Computed values

PBE run on Ruddlesden-Popper Ba2PbO4 in I4/mmm, (001) surface, 20.1 Å film finished: electron affinity χ = 2.79 eV
r2SCAN run on (100)-oriented monoclinic Mg2Cd2HgTeSe4 surface in C2, #5, 4.8 Å slab finished: electron affinity χ = 4.26 eV
r2SCAN run on TaNbW2O8 in Cmm2, (010) surface, 3.5 Å film finished: electron affinity χ = 5.00 eV
PBEsol run on rutile (TiO2), (100) face, 11.5 Å slab finished: electron affinity χ = 5.54 eV; vs measured: TiO2 (rutile, P42/mnm): electron affinity 4 eV (single crystal, vacuum-reduced n-type, derived using Au work function 4.9 eV, Au Schottky barrier height)
PBEsol run on (010)-oriented monoclinic AuGaO3 surface in Cc, #9, 6.3 Å slab finished: electron affinity χ = 5.00 eV
HSE06 run on In3PAsSb in Imm2, (100) surface, 8.7 Å film finished: electron affinity χ = 3.80 eV
LDA run on (010)-oriented monoclinic SnGe4Se2Te3 surface in Cm, #8, 6.2 Å slab finished: electron affinity χ = 4.43 eV
HSE06 run on zinc-blende ScN in F-43m, (110) surface, 5.1 Å film finished: electron affinity χ = 2.02 eV
PBEsol run on (110)-oriented anatase-type ZrO2 surface, 7.1 Å slab finished: electron affinity χ = 2.64 eV; vs measured: ZrO2 (phase not stated): electron affinity 2.07 eV
HSE06@PBE run on (001)-oriented cristobalite-type GeO2 surface in P41212, #92, 7.3 Å slab finished: electron affinity χ = 5.77 eV
LDA run on Sn3GeSe8 in P-3m1, sheet, 2 layers finished: electron affinity χ = 5.93 eV
rVV10 run on gamma-GaSe in R3m, #160, 2D slab, 2L finished: electron affinity χ = 4.51 eV; vs measured: GaSe (phase not stated): electron affinity 3.35 eV
HSE06@PBE run on (100)-oriented orthorhombic ordered Ge0.5Si0.5O2 surface in Pmn21, #31, 5.6 Å slab finished: electron affinity χ = 4.80 eV
LDA run on wurtzite ZnS in P63mc, (10-10) surface, 6.5 Å film finished: electron affinity χ = 3.73 eV; vs measured: ZnS (cubic, F-43m): electron affinity 3.9 eV (298 K)
AM05 run on (100)-oriented tetragonal ordered Sn0.5Ge0.5O2 surface in I-4m2, #119, 5.8 Å slab finished: electron affinity χ = 4.96 eV
r2SCAN run on (110)-oriented orthorhombic ordered Sn0.5Si0.5O2 surface in C2221, #20, 5.1 Å slab finished: electron affinity χ = 5.21 eV
PBEsol+D3(BJ) run on (11-20)-oriented trigonal SnSi2CGe2 surface in P3m1, #156, 7.6 Å slab finished: electron affinity χ = 4.65 eV
HSE06@PBE run on trigonal MoSSe in P-3m1, #164, 2D slab, 2L finished: electron affinity χ = 3.33 eV
PBE run on (11-20)-oriented trigonal ordered In0.5Ga0.5P surface in P3m1, #156, 6.1 Å slab finished: electron affinity χ = 4.40 eV
PBEsol run on InGaN2 in P3m1, (11-20) surface, 5.0 Å film finished: electron affinity χ = 4.72 eV
LDA run on (110)-oriented cubic Na2S surface in Fm-3m, #225, 11.3 Å slab finished: electron affinity χ = 2.63 eV
PBE run on (11-20)-oriented rhombohedral ordered Mg0.75Zn0.25O surface in R-3m, #166, 7.6 Å slab finished: electron affinity χ = 3.36 eV
LDA run on (010)-oriented monoclinic Ga2S3 surface, 12.8 Å slab finished: electron affinity χ = 4.40 eV
HSE06@PBE run on LaYO3 in P3m1, (11-20) surface, 5.7 Å film finished: electron affinity χ = 1.14 eV
PBE run on (100)-oriented orthorhombic ScNbSi2 surface in Pmn21, #31, 3.7 Å slab finished: electron affinity χ = 4.06 eV
r2SCAN run on chalcopyrite MgSiAs2 in I-42d, (110) surface, 8.4 Å film finished: electron affinity χ = 4.33 eV
PBE run on Al3P2As, (100) surface slab, ~8 Å slab cut parallel to the {110} planes of the cubic parent structure finished: electron affinity χ = 4.24 eV
PBE+D3(BJ) run on (11-20)-oriented rhombohedral Ga3Al2P2As3 surface in R3m, #160, 8.0 Å slab finished: electron affinity χ = 4.09 eV
LAK run on (010)-oriented marcasite-type FeP2 surface in Pnnm, #58, 11.2 Å slab (remark: doubtful) finished: electron affinity χ = 5.10 eV
PBE run on (110)-oriented tetragonal SrC2 surface, 8.7 Å slab finished: electron affinity χ = 2.80 eV
HSE06@PBE run on β-Ga2O3 in C2/m, (100) surface, 5.9 Å film finished: electron affinity χ = 4.17 eV; vs measured: electron affinity 4 eV (single crystal, (100) face, photoemission spectroscopy)
WC run on (0001)-oriented hexagonal Lu2O3 surface, 17.2 Å slab finished: electron affinity χ = 2.75 eV; vs measured: Lu2O3 (Ia-3): electron affinity 2 eV